Simulation summary

* Sr2SnO4 (space group P42/ncm), (001) surface: DD-RSH-CAM, as a correction to r²SCAN E_vac − E_CBM (DD-RSH-CAM) 0.13 eV, DD-RSH-CAM ionization potential of the most stable surface 6.33 eV
* SrHfN2 (space group P4/nmm): r²SCAN compression modulus 122 GPa
* Ce2NiRh3 (space group R-3m), (10-11) surface: r²SCAN surface formation energy 1.47 J/m²
* Sr-åkermanite (strontium magnesium disilicate), (201)-oriented surface: r²SCAN surface formation energy 1.21 J/m²
* Cu2SiTe3 (space group Cc, monoclinic): r²SCAN+rVV10 volume per atom 25.7 Å³/atom
* Zn2SiTe4 (space group I-4, tetragonal): r²SCAN net spin moment 0.00 μB per atom
* Th2Si3 (space group Imm2, orthorhombic), (001)-oriented surface: r²SCAN (remark: on the Th side of (001), next to Th) ΔE‡_diss(H2*, r²SCAN) 0.06 eV, energy of dissociatively adsorbed H2 with adjacent fragments, using the r²SCAN functional -1.56 eV, TS energy for H2 bond scission calculated with the r2SCAN meta-GGA -0.07 eV
* Sr7Al12ZrO24Se2 (space group Cm): HSE computed band gap 0.53 eV
* Heusler PrAu2In: r²SCAN compression modulus 90 GPa
* NbFe7Co24 (space group Pm-3m, cubic): r²SCAN maximum local magnetic moment 3.00 Bohr magnetons, saturation magnetic polarisation Js 1.97 T, magnitude of the spin polarization at the Fermi level 56 %, energy of the lowest non-ferromagnetic order relative to the ferromagnetic state 57 meV per magnetic atom
* moganite (silica): r²SCAN volume per atom 12.6 Å³/atom [lab value: volume 12.67 Å³/atom (298 K, diffraction)]
* MgNbFe4 (space group F-43m, cubic): r²SCAN shear modulus 88 GPa, modulus of elasticity 219 GPa
* La3Pt2 (space group R-3, rhombohedral), (10-11)-oriented surface: r²SCAN r2SCAN-calculated adsorption energy E_ads for CO -2.81 eV
* BaZrN2 (space group P4/nmm, tetragonal): DFT-LDA mass density 6.13 g/cm^3, ΔE vs. competing phases -93 meV/atom
* InGeSe3 (space group P-31m, trigonal): HSE computed band gap 1.21 eV
* Ag2TeO3 (silver tellurite) (space group P2_1/c, monoclinic), (010)-oriented surface: r²SCAN surface formation energy 0.38 J/m²